Calculated properties

A sheet of W3MoSe8 (on the lattice of W3MoS8) was studied in DFT (PBEsol), where its electron affinity equals 3.66 eV. Within DFT (PBE), nickel platinum silicide (Ni4Pt2Si3) in Amm2 (uniaxial strain ε = -0.5% along [010]) is found to have a longest distance from Pt to its first shell of neighbours of 2.430 Å and a mean transverse strain of 0.227 %. titanium vanadium gallium germanide (Ti3V3GaGe) in R3 was studied in PET-OMAD-S (machine-learned potential) (remark: without LO-TO splitting), where its top optical phonon equals 270 cm⁻¹. intermetallic Pt2Al9 in P2_1/c was studied in DFT (PBEsol), where its lattice constant a equals 6.383 Å, its lattice constant b equals 6.363 Å, its lattice constant c equals 8.892 Å, its density equals 5.863 g/cm³, its mean distance to the nearest neighbour equals 2.553 Å and its β of the conventional cell equals 96.85 °. Within PW91, a 2D form of Mo3Se5S (biaxially strained in plane by +0.75%) is found to have an energy relative to the unstrained cell of 1.329 meV/atom and a mean in-plane stress, positive in tension of 0.997 N/m. titanium vanadium oxide (TiVO4) in I-4m2 (relaxed from the Pmn2_1 phase) was studied in DFT (PBE), where its theoretical band gap equals 0.00 eV. Within GFN1-xTB (tight binding), tantalum molybdenum sulfide (TaMo3S8) in P-6m2 is found to have a lowest optical phonon at the zone centre (negative if imaginary) of 12.64 cm⁻¹. perovskite rubidium trifluoromanganate was studied in r2SCAN meta-GGA, where its lattice constant a equals 4.225 Å, its density equals 4.345 g/cm³, its mean distance to the nearest neighbour equals 2.288 Å, its shortest distance from Rb to its first shell of neighbours equals 2.988 Å and its longest distance from Rb to its first shell of neighbours equals 2.988 Å. Measurements on it find a = 4.24 Å (cubic perovskite, 300 K, X-ray diffraction) and a density of 4.317 g/cm³ (cubic perovskite, 300 K, X-ray density). lithium silver chloride (LiAgCl2) in R-3m (uniaxial strain ε = +1.6% along [1-100]) was studied in optB88-vdW, where its volume equals 19.7 Å³ per atom. barium bismuth niobium oxide (Ba2BiNbO6) in P4/mmm was studied in DFT (PBE), where its density of states within about 0.2 eV of the Fermi level equals 0.122 states/eV per atom. Within MACE-MPA-0 (machine-learned potential), NiSi (nickel monosilicide) in P6_3/mmc (starting from the wurtzite structure) is found to have a volume of 15.5 Å³ per atom. Experimentally, NiSi (Pnma) has a volume of 12.10 Å³/atom (diffraction). Within r²SCAN+rVV10, Ge2O3 in Cmcm is found to have a theoretical smallest direct gap of 2.594 eV. intermetallic CoNiCu2 in Imm2 (uniaxial strain ε = +1.5% along [001]) was studied in DFT (PBEsol), where its volume equals 11.0 Å³ per atom. Within DFT-LDA, barium lead zirconium oxide (BaPbZr2O6) in P4/mmm (uniaxial strain ε = -4.5% along [110]) is found to have a mean electron mass of 0.44 electron masses. intermetallic FeCo2Pt in Cm (uniaxial strain ε = +1.5% along [001]) was studied in EAM (force field), where its volume equals 11.9 Å³ per atom. Within PBE+D3(BJ), ordered MoS1.75Se0.25 in Pm is found to have a volume of 17.6 Å³ per atom. Within DFT (PBEsol), intermetallic PdNi3Sn4 in Pm ((100)-plane biaxial strain: +2%) is found to have a longest distance from Sn to its first shell of neighbours of 2.800 Å and a strain normal to the (100) plane of -2.732 %. cubic perovskite calcium titanium trioxide was studied in AM05, where its volume equals 11.4 Å³ per atom. In the lab, CaTiO3 (Pnma) shows a volume of 11.18 Å³/atom (diffraction). Within PBE+U, Sr2CoGaO5 in Fmmm is found to have an energy of formation of -2.42 eV per atom. AgCuS (copper silver sulfide) in Cmcm was studied in GW (G0W0 from LDA) (remark: doubtful: the step to a band edge, which was taken from another method's bands, may not hold here), where its theoretical band gap equals 0.53 eV. In experiments on AgCuS (room-temperature orthorhombic (beta), Cmc21), the band gap is 0.9 eV (optical diffuse reflectance). Within SevenNet-0 (machine-learned potential), intermetallic Ag3Co3Sn2 in P4mm (remark: without LO-TO splitting) is found to have a top optical phonon of 189 cm⁻¹. Within DFT (PBEsol), scandium aluminum indium nitride (Sc2AlInN4) in Pmmm is found to have a density of 5.483 g/cm³ and a mean distance to the nearest neighbour of 2.154 Å. GeSi2 in C2/m (+3% strain along the [100] axis, no transverse cell relaxation) was studied in r2SCAN meta-GGA, where its mean electron mass equals 0.22 electron masses. lead mercury zinc sulfide (Pb2HgZnS4) in Cm (in the Cd2HgZnS4 lattice) was studied in DFT (PBEsol), where its theoretical band gap equals 0.59 eV.